With MGGAC, we obtain for MnCo2Ni2Pt3 in Cm a net spin moment of 1.32 Bohr magnetons per atom.

With r²SCAN, we obtain for the (100) surface of tetragonal Cs2CuAuCl2Br4 in I4/mmm (film 11.2 angstroms in thickness) a CBM depth below vacuum of 5.33 eV.

With HSE06, we obtain for La2Ir2ZnPd in C2/m an average volume per atom of 19.3 Å^3/atom.

Calculations on monoclinic Ta4Nb2C5 in C2/m with GGA-PBEsol (remark: without LO-TO splitting) yield a highest phonon wavenumber at q = 0 (without LO–TO splitting) of 705 cm⁻¹.

With GGA-PBEsol, we obtain for a C-for-N substitution (C_N) (next to 1 Ge and 3 Si) in orthorhombic ZrGe2Si3N8 in Imm2 (1/16 substitution) a total spin magnetic moment of the cell of 0.973 Bohr magnetons and a maximum spin magnetic moment on a single atom of 0.243 Bohr magnetons.

Calculations on Ba2Pd6AlB in C2/m with r²SCAN yield a D(E) averaged from about 0.4 eV below to about 0.4 eV above EF of 0.379 states/eV per atom.

Calculations on monoclinic ordered Sn0.5Ge0.5B2O3F2 in Cm with SevenNet-l3i5 (machine-learned potential) (remark: doubtful: it includes the strain energy of another functional's geometry) yield a formation energy per atom of -2.34 eV atom⁻¹.

Calculations on the (110) surface of monoclinic AlNbO4 (film 3.6 angstroms in thickness) with GGA-PBEsol yield a theoretical VBM–CBM gap of 3.81 eV.

With HSE06, we obtain for the (110) surface of orthorhombic Sr2HgAsSb in Cmc21 (film 8.8 angstroms in thickness) a surface energy per unit area of 0.69 J m⁻².

With SG4, we obtain for monoclinic Ag9PdCu6 in Pm (dopants close together) a D(E) averaged from about 0.4 eV below to about 0.4 eV above EF of 0.293 states/eV per atom.

Calculations on neutral interstitial Al (Al_i) in monoclinic MnAl5 in P21/m (supercell size: 36 atoms) with MS-PBEl yield a D(E) averaged from about 0.4 eV below to about 0.4 eV above EF of 0.412 states/eV per atom.

With MACE-MPA-0 (machine-learned potential), we obtain for a neutral Ca monovacancy (V_Ca) in orthorhombic Ca2PtO4 in Cmmm (28-atom supercell, elemental reference states) a formation energy E_f of 6.83 eV.

Calculations on the (100) surface of ZnAlNO in Pca21 (13.7 Å film) with MACE-MPA-0 (machine-learned potential) yield a surface energy per unit area of 1.49 J m⁻².

With GGA-PBEsol, we obtain for orthorhombic Ta4Nb2Mo in Cmmm a polycrystalline longitudinal sound velocity of 4.475 km/s, a vt (polycrystal) of 1.917 km/s and a θD^el of 247.4 K.

Calculations on a neutral Se-on-Ge antisite (Se_Ge) in trigonal ordered Sn0.5Ge0.5SSe in P3m1 (24-atom supercell, elemental reference states) with PBEsol+D3(BJ) (remark: doubtful: it includes the strain energy of another functional's geometry) yield a formation energy E_f of 0.89 eV.

Calculations on a neutral O vacancy in MnO in R-3m (under -3.6% of biaxial strain in the (0001) plane, 28-atom cell, O-rich) with LDA (remark: doubtful: it includes the strain energy of another functional's geometry) yield a formation energy E_f of 4.59 eV.

Calculations on tetragonal HoMn2Si2 in I4/mmm with GGA-PBEsol yield an average volume per atom of 15.0 Å^3/atom. When it is measured, the volume is 15.93 Å³/atom (diffraction).

With MGGAC, we obtain for an I-for-Te substitution (I_Te) (site 3 of 3) in monoclinic Cu2SiTe3 in Cc (1/18 substitution) a total spin magnetic moment of the cell of 1 Bohr magnetons and a maximum spin magnetic moment on a single atom of 0.192 Bohr magnetons.

With r2SCAN+D3(BJ), we obtain for orthorhombic ordered Ta0.5Nb0.5MoS4 in Pmm2 a D(E) averaged from about 0.4 eV below to about 0.4 eV above EF of 0.333 states/eV per atom.

Calculations on PtBiSe in P213 with r2SCAN-L yield a D(E) averaged from about 0.4 eV below to about 0.4 eV above EF of 0.429 states/eV per atom.

Calculations on Si substituting for C (next to 3 Ta and 3 V) in TiTa2VC3 in R3m (1 in 12) with PET-OMat-S (machine-learned potential) yield a ΔE_sub of 2.07 eV.

Calculations on the (110) surface of tetragonal CdSnSb2 in I-42d (film 9.2 angstroms in thickness) with LDA yield an ionization potential of 4.69 eV.

With GGA-PBEsol, we obtain for rhombohedral ZrTi6Sn4 in R-3m a D(E) averaged from about 0.4 eV below to about 0.4 eV above EF of 1.042 states/eV per atom.

With r²SCAN, we obtain for the (11-20) surface of rhombohedral Sc2ZrN2 in R-3m (film 8.0 angstroms in thickness) a D(E) averaged from about 0.2 eV below to about 0.2 eV above EF of 0.699 states/eV per atom.